Computed values

[r2SCAN meta-GGA] Fe2Co3Al (space group #164): largest atom-resolved magnetic moment = 3.00 μB, saturation magnetic polarisation Js = 1.71 T, absolute value of the spin polarization at EF = 100 %, energy gain of the FM state over the most stable alternative spin configuration = 142 meV per magnetic atom
[r2SCAN meta-GGA] Ti3Co5B2 (space group P4/mbm): largest atom-resolved magnetic moment = 0.97 μB, saturation magnetic polarisation Js = 0.00 T, absolute value of the spin polarization at EF = 0.00 %, energy gain of the FM state over the most stable alternative spin configuration = -8 meV per magnetic atom
[r2SCAN meta-GGA] TaMnCo4 (space group #216): largest atom-resolved magnetic moment = 3.61 μB, saturation magnetic polarisation Js = 1.47 T, absolute value of the spin polarization at EF = 38 %, energy gain of the FM state over the most stable alternative spin configuration = 81 meV per magnetic atom
[r2SCAN meta-GGA] CuV2Te4 (space group C2/m) (remark: the magnetic order is undecided): largest atom-resolved magnetic moment = 1.98 μB, saturation magnetic polarisation Js = 0.27 T, absolute value of the spin polarization at EF = 14 %, energy gain of the FM state over the most stable alternative spin configuration = 2 meV per magnetic atom
[HSE06 hybrid DFT] Ti2Si2O7 (space group #12): largest atom-resolved magnetic moment = 0.71 μB, saturation magnetic polarisation Js = 0.00 T, energy gain of the FM state over the most stable alternative spin configuration = -6 meV per magnetic atom
[r2SCAN+U] CaV3O8 (space group #12) (remark: the magnetic order is undecided): largest atom-resolved magnetic moment = 0.78 μB, saturation magnetic polarisation Js = 0.07 T, energy gain of the FM state over the most stable alternative spin configuration = 0.0 meV per magnetic atom
[r2SCAN meta-GGA] Sm2Fe4Co13 (space group #160) (remark: 4f moments left out): largest atom-resolved magnetic moment = 3.00 μB, saturation magnetic polarisation Js = 1.51 T, absolute value of the spin polarization at EF = 62 %, energy gain of the FM state over the most stable alternative spin configuration = 84 meV per magnetic atom
[HSE06 hybrid DFT] BaW2O6 (space group Cmcm): largest atom-resolved magnetic moment = 0.22 μB, saturation magnetic polarisation Js = 0.09 T
[r2SCAN meta-GGA] Ba6Mg23 (space group Fm-3m) (remark: the magnetic order is undecided): largest atom-resolved magnetic moment = 0.03 μB, saturation magnetic polarisation Js = 0.01 T, absolute value of the spin polarization at EF = 1 %
[r2SCAN meta-GGA] La6IrO12 (space group #148): largest atom-resolved magnetic moment = 1.22 μB, saturation magnetic polarisation Js = 0.00 T, energy gain of the FM state over the most stable alternative spin configuration = -1 meV per magnetic atom
[r2SCAN meta-GGA] Ti4CN (space group #74) (remark: the magnetic order is undecided): largest atom-resolved magnetic moment = 0.07 μB, saturation magnetic polarisation Js = 0.07 T, absolute value of the spin polarization at EF = 25 %, energy gain of the FM state over the most stable alternative spin configuration = 2 meV per magnetic atom
[r2SCAN+U] CrHf2O6 (space group P-1): largest atom-resolved magnetic moment = 1.87 μB, saturation magnetic polarisation Js = 0.24 T, energy gain of the FM state over the most stable alternative spin configuration = 1 meV per magnetic atom
[r2SCAN+rVV10] YZr2Sn (space group Fm-3m) (remark: the magnetic order is undecided): largest atom-resolved magnetic moment = 0.30 μB, saturation magnetic polarisation Js = 0.11 T, absolute value of the spin polarization at EF = 62 %, energy gain of the FM state over the most stable alternative spin configuration = 0.0 meV per magnetic atom
[r2SCAN meta-GGA] Li3Mn2(P2O7)2 (space group #1): largest atom-resolved magnetic moment = 4.06 μB, saturation magnetic polarisation Js = 0.39 T, energy gain of the FM state over the most stable alternative spin configuration = 2 meV per magnetic atom
[r2SCAN+U] MnCr2O8 (space group Pnnm): largest atom-resolved magnetic moment = 2.55 μB, saturation magnetic polarisation Js = 0.00 T, energy gain of the FM state over the most stable alternative spin configuration = -10 meV per magnetic atom
[r2SCAN meta-GGA] Ho2Co3Ga5 (space group #72) (remark: 4f moments left out; the magnetic order is undecided): largest atom-resolved magnetic moment = 0.98 μB, saturation magnetic polarisation Js = 0.00 T, absolute value of the spin polarization at EF = 0.00 %, energy gain of the FM state over the most stable alternative spin configuration = -3 meV per magnetic atom
[r2SCAN meta-GGA] Ag6CuF12 (space group #148) (remark: the magnetic order is undecided): largest atom-resolved magnetic moment = 1.06 μB, saturation magnetic polarisation Js = 0.04 T, absolute value of the spin polarization at EF = 100 %, energy gain of the FM state over the most stable alternative spin configuration = 0.0 meV per magnetic atom
[r2SCAN+U] hübnerite (MnWO4): largest atom-resolved magnetic moment = 4.18 μB, saturation magnetic polarisation Js = 0.00 T, energy gain of the FM state over the most stable alternative spin configuration = -6 meV per magnetic atom [experiment: ordered moment 4.6 μB (for Mn, at a low temperature, by neutron powder diffraction, on a polycrystal)]
[r2SCAN meta-GGA] La3Mg4Si4 (space group #71) (remark: the magnetic order is undecided): largest atom-resolved magnetic moment = 0.05 μB, saturation magnetic polarisation Js = 0.02 T, absolute value of the spin polarization at EF = 21 %
[r2SCAN meta-GGA] Mn3AlC (space group #221): largest atom-resolved magnetic moment = 2.98 μB, saturation magnetic polarisation Js = 0.00 T, absolute value of the spin polarization at EF = 0.00 %, energy gain of the FM state over the most stable alternative spin configuration = -16 meV per magnetic atom [experiment: ordered moment 1.25 μB (perovskite type, for Mn), saturation moment per atom 0.726 μB (powder, 77 K, Faraday balance)]
[r2SCAN meta-GGA] Sc7Ge2Te2 (space group Imm2): largest atom-resolved magnetic moment = 0.41 μB, saturation magnetic polarisation Js = 0.00 T, absolute value of the spin polarization at EF = 0.00 %, energy gain of the FM state over the most stable alternative spin configuration = -10 meV per magnetic atom
[r2SCAN meta-GGA] Fe5Ir4 (space group I4/mmm): largest atom-resolved magnetic moment = 3.11 μB, saturation magnetic polarisation Js = 0.00 T, absolute value of the spin polarization at EF = 0.00 %, energy gain of the FM state over the most stable alternative spin configuration = -34 meV per magnetic atom
[r2SCAN meta-GGA] WCo3 (space group #187): largest atom-resolved magnetic moment = 1.98 μB, saturation magnetic polarisation Js = 0.00 T, absolute value of the spin polarization at EF = 0.00 %, energy gain of the FM state over the most stable alternative spin configuration = -5 meV per magnetic atom
[r2SCAN+U] FeV2O6 (space group #2): largest atom-resolved magnetic moment = 3.44 μB, saturation magnetic polarisation Js = 0.00 T, energy gain of the FM state over the most stable alternative spin configuration = -4 meV per magnetic atom